Simulation summary

1. defect chalcopyrite HgIn2Te4 (I-4): BEEF-vdW V/N 38.2 A^3/atom; vs experimental value: volume 33.81 Å³/atom (diffraction)
2. TiAg₂Cs₂S₄ (P4₂/mcm): optB86b-vdW V/N 27.1 A^3/atom; vs experimental value: volume 27.35 Å³/atom (153 K, diffraction)
3. Pt₃Nb (P2₁/m): MS2 enthalpy of formation -0.71 eV atom⁻¹
4. helvine (Mn₄Be₃Si₃O₁₂S): SCAN compression modulus 124 GPa; vs experimental value: bulk modulus 111 GPa (helvite, single crystal, single-crystal compression)
5. Bi₂Pb₃S₆ (Cmcm): HSE06+D3 lattice parameter along the a axis 4.036 angstrom, lattice constant b 13.214 angstrom, unit cell dimension c 20.436 angstrom; vs experimental value: a = 4.09, b = 13.58, c = 20.51 Å (diffraction, on the paper's own axes)
6. L12 Rh₃Ta: SCAN enthalpy of formation -0.68 eV atom⁻¹
7. Nd₃Te₄ (I4̄3d): MS2 lattice parameter along the a axis 9.417 angstrom; vs experimental value: a = 9.43 Å (Th3P4 type)
8. orpiment (As2S3) (P21/c): PBE+D3 enthalpy of formation -0.14 eV atom⁻¹; vs experimental value: formation enthalpy -85.8 kJ/mol (α, orpiment, 298.15 K)
9. fluorite CdF₂: vdW-DF3-opt2 P-wave velocity 4.81 km s⁻¹, shear sound velocity 2.20 km s⁻¹, TD 306 K; vs experimental value: longitudinal speed of sound 4.829 km/s (fluorite, 295 K, Hill average of single-crystal constants, ultrasonic pulse), transverse speed of sound 2.26 km/s (fluorite, 295 K, Hill average of single-crystal constants, ultrasonic pulse), Debye temperature 317 K (CaF2 type, 298 K, diffraction, X-ray Debye-Waller factors)
10. monoclinic GeP: DFT-LDA enthalpy of formation -0.02 eV atom⁻¹; vs experimental value: formation enthalpy -21 kJ/mol (298.15 K)
11. MAX-phase GaTi₂N: r2SCAN+D4 enthalpy of formation -1.37 eV atom⁻¹
12. hexagonal VSi₂: r2SCAN+D3 lattice parameter along the a axis 4.500 angstrom, unit cell dimension c 6.293 angstrom; vs experimental value: a = 4.6, c = 6.4 Å (hexagonal)